Simulation summary

compound  symmetry  case  experiment  method  remark  result
hexagonal CoZn(10-10)  P6/mmm  slab thickness = 11.3 Å  -  DFT (PBE)  -  work function 4.54 eV
orthorhombic CGe2Si3(100)  Imm2  slab thickness = 9.0 Å  -  DFT (PBE)  -  electron affinity 4.78 eV
δ-GaSe  P63mc  sheet, 2 layers  -  r²SCAN+D3(BJ)-ATM  -  hole mass (harmonic mean over directions) 2.287 m_e
CuPt-ordered AsIn2Sb  R3m  -  InAs0.50Sb0.50 (alloy, zinc blende, F-43m): band gap = 0.11 eV (film, 5 K, magneto-infrared transmission)  HSE06 hybrid DFT  -  computed band gap 0.00 eV
trigonal BiInNSc(11-20)  P3m1  slab thickness = 3.6 Å  -  revPBE  doubtful: the cells may differ in a second way, such as a distortion that only some of them made, so their differences needn't come from the stated change  density of states within about 0.2 eV of the Fermi level 0.538 states/eV per atom
orthorhombic Al2Ga2Sr(010)  Imm2  slab thickness = 8.9 Å  -  DFT (PBE)  -  density of states within about 0.2 eV of the Fermi level 0.443 states/eV per atom
Sb4SSe2Te3  Cm  -  -  r²SCAN+D3(BJ)  -  computed band gap 0.27 eV
orthorhombic La4S3Se3  Pmc2_1  chlorine dopant on a sulfur site (site 1 of 3), x_Cl = 8.33%  -  DFT-LDA  -  computed widest gap near the Fermi level 0.267 eV; computed gap between filled and empty levels 0.000 eV
orthorhombic GeNiPt(100)  Pmmn  slab thickness = 5.6 Å  -  DFT (PBE)  -  density of states within about 0.2 eV of the Fermi level 0.583 states/eV per atom
monoclinic Mo3S8W  Cm  2D sheet, 1-layer slab  -  PBE+D3(BJ)  -  electron effective mass 0.47 m_e
indium phosphide  -  -  band gap = 1.29 eV (zincblende, 300 K)  GLLB-SC  -  computed band gap 1.46 eV
Bi2O2Te  I4/mmm  P substituting for O, 10% P  -  DFT (PBEsol)  -  lattice constant a 4.031 Å; lattice constant c 12.86 Å; mean distance from the doped site to its 4 nearest neighbours 2.601 Å; change in volume per atom 5.135 %
CaAl2C2  P2/m  (110) surface, 7.5 Å film  -  DFT (PBE)  -  surface energy 0.54 J/m2
tetragonal PZT 50/50  I4mm  -  -  DFT (PBE)  -  lattice constant a 5.670 Å; lattice constant c 8.866 Å
Mg3Cd3Se5S  P31m  -  -  DFT (PBE)  -  hole mass (harmonic mean over directions) 0.368 m_e; energy of mixing from MgCdS2 and MgCdSe2 in the P3m1 structure -0.908 meV/atom
rhombohedral N2TiZr(10-10)  R-3m  slab thickness = 5.4 Å  -  DFT (PBE)  -  work function 3.80 eV
trigonal C3Mo3N3Ta2W  P31m  -  -  r2SCAN meta-GGA  -  density 12.18 g/cm³; mean distance to the nearest neighbour 2.172 Å; lattice constant a 5.083 Å; lattice constant c 5.553 Å; mean distance from Mo to its 6 nearest neighbours 2.175 Å
triclinic B3C6N2P  P1  oxygen dopant on a nitrogen site (site 2 of 2), 1-in-8 replacement  -  r²SCAN+D4  -  substitution energy -0.06 eV
tetragonal bismuth oxyselenide  I4/mmm  neutral selenium vacancy, 25-atom supercell  -  DFT (PBE)  -  mean outward shift of the defect site's first shell of neighbours 0.012 Å; largest shift of a host atom 0.048 Å
hexagonal MgO2Zn(11-20)  P-6m2  slab thickness = 5.3 Å  -  DFT (PBE)  -  surface energy 1.06 J/m2
GeSi4  C2/m  Al substituting for Ge, 1 in 6  -  DFT (PBE)  -  lattice constant a 6.786 Å; lattice constant b 3.921 Å; lattice constant c 16.10 Å; mean distance from the doped site to its 4 nearest neighbours 2.436 Å; change in volume per atom 0.413 %
wurtzite indium antimonide(11-20)  -  slab thickness = 9.4 Å  InSb (F-43m): ionisation energy = 4.77 eV (photothreshold)  DFT-LDA  -  ionization potential 4.86 eV
zinc-blende copper(I) chloride(110)  F-43m  slab thickness = 5.8 Å  -  HSEsol  doubtful: the cells may differ in a second way, such as a distortion that only some of them made, so their differences needn't come from the stated change  ionization potential 6.69 eV
monoclinic GeSeSnTe(010)  Cm  slab thickness = 6.3 Å  -  DFT (PBEsol)  -  ionization potential 4.64 eV